Within DFT-r2SCAN, the (101) surface plane of Ta$_{3}$Fe$_{3}$AlSi$_{5}$ (space group Immm, no. 71) is found to have a surface energy of 2.40 J/m².

fluorite-type strontium difluoride (NM calculation) was studied in DFT-r2SCAN, where its volume equals 16.2 Å³ per atom. Experiment gives SrF2 (Fm-3m) a volume of 16.26 Å³/atom (diffraction).

CaNb2O6 (space group Pbcn) (gap: G0W0) was studied in the Bethe-Salpeter equation (on r²SCAN's bands, from G0W0's gap), where its theoretical photon energy of the first bright exciton (counted from G0W0's gap) equals 4.92 eV.

Within DFT-r2SCAN, the (010) surface plane of Zr$_{3}$GeSi (space group Cmmm, no. 65) is found to have a work function of 3.33 eV.